DFT results

At the SevenNet-l3i5 (machine-learned potential) level, K2PdF6 in P-3m1 shows a mean atomic volume of 15.7 Å3/atom. In experiments on K2PdF6 (P-3m1), the volume is 14.68 Å³/atom (diffraction).
According to HSE06, NiSbSc2 in No. 38 has a mean atomic volume of 20.0 Å3/atom.
According to PBEsol, Hg3STe2 in Cmc21 has a mean atomic volume of 31.1 Å3/atom.
At the PBEsol+D3(BJ)-ATM level, B2GeMgN4 in No. 121 shows a mean atomic volume of 8.3 Å3/atom.
At the HISS level, CdSe5Zn4 in No. 160 shows a mean atomic volume of 23.8 Å3/atom.
At the HSE06 level, CaRhP in P63/mmc shows a mean atomic volume of 19.4 Å3/atom.
At the PBEsol level, Co2CuTa3 in No. 164 shows a mean atomic volume of 14.0 Å3/atom.
According to r2SCAN-L, Sr2Au3Ge in R-3m has a mean atomic volume of 23.2 Å3/atom.
At the B3LYP level, Mg3CdSTe3 in R3m shows a mean atomic volume of 32.1 Å3/atom.
At the PET-MAD-S 1.6 (machine-learned potential) level, Zn2SnTe2Se2 in P2 (at 6 GPa) shows a mean atomic volume of 25.6 Å3/atom.
At the SevenNet-l3i5 (machine-learned potential) level, As2TiZr in No. 186 shows a mean atomic volume of 19.2 Å3/atom.
At the SevenNet-l3i5 (machine-learned potential) level, Cu2Gd2GeSn in No. 187 shows a mean atomic volume of 21.2 Å3/atom.
According to HSE06, AuCaSbSr in No. 216 has a mean atomic volume of 28.8 Å3/atom.
At the HSE06 level, PtSb2 (platinum diantimonide) in No. 225 shows a mean atomic volume of 23.7 Å3/atom. Experiment gives PtSb2 (Pa-3) a volume of 22.28 Å³/atom (diffraction).
At the r2SCAN+SOC level, AlGa2SbTe3 in No. 8 shows a mean atomic volume of 31.5 Å3/atom.
According to HSEsol, Ge2Sn3 in No. 160 has a mean atomic volume of 29.1 Å3/atom.
According to r2SCAN, ZrAl3 in R-3m has a mean atomic volume of 17.0 Å3/atom. In the lab, ZrAl3 (I4/mmm) shows a volume of 17.28 Å³/atom (diffraction).
At the HSE06 level, AlAsGa2Sb2 in No. 156 (ε_[0001] = +1.5%, uniaxial) shows a mean atomic volume of 27.3 Å3/atom.
At the PET-OMAD-S (machine-learned potential) level, Nb3Ru in Fm-3m shows a mean atomic volume of 16.3 Å3/atom.
At the N12 level, CoZr2 in No. 139 shows a mean atomic volume of 17.8 Å3/atom. As measured, CoZr2 (I4/mcm) has a volume of 18.62 Å³/atom (diffraction).
According to MACE-MPA-0 (machine-learned potential), AuCuIn4Sc6 in No. 139 (-1.5% (001) biaxial strain) has a mean atomic volume of 21.1 Å3/atom.
At the optB88-vdW level, MgO2Zn in No. 59 (+2% (100) biaxial strain) shows a mean atomic volume of 10.1 Å3/atom.
At the PBEsol level, L10 ZnPt in P4/mmm shows a mean atomic volume of 14.0 Å3/atom. As measured, ZnPt (P4/mmm) has a volume of 14.40 Å³/atom (diffraction).
At the HSE06 level, Nb5W in No. 65 shows a mean atomic volume of 17.4 Å3/atom.
At the PBEsol level, AlN2Sc in No. 166 (under an applied pressure of 8 GPa) shows a mean atomic volume of 9.4 Å3/atom.
At the PBEsol level, AlInPSb in No. 26 shows a mean atomic volume of 26.9 Å3/atom.
According to TM, 3R-silver aluminium oxide (+2.4% (10-10) biaxial strain) has a mean atomic volume of 11.4 Å3/atom. Experimentally, unstrained AgAlO2 (P63/mmc) has a volume of 11.09 Å³/atom (diffraction).
According to LDA, L12 Rh3V has a mean atomic volume of 13.0 Å3/atom. Experimentally, it has a volume of 13.66 Å³/atom (diffraction).
At the HISS+SOC level, AlBeGaTe4 in No. 82 shows a mean atomic volume of 28.6 Å3/atom.
According to HISS, ZrAuCu4 in F-43m (+1.6% biaxial strain in the (111) plane) has a mean atomic volume of 14.3 Å3/atom.
At the BEEF-vdW level, KLaTi2O6 in Imm2 shows a mean atomic volume of 12.4 Å3/atom.
At the PBEsol level, AuPd2 in No. 225 shows a mean atomic volume of 18.5 Å3/atom.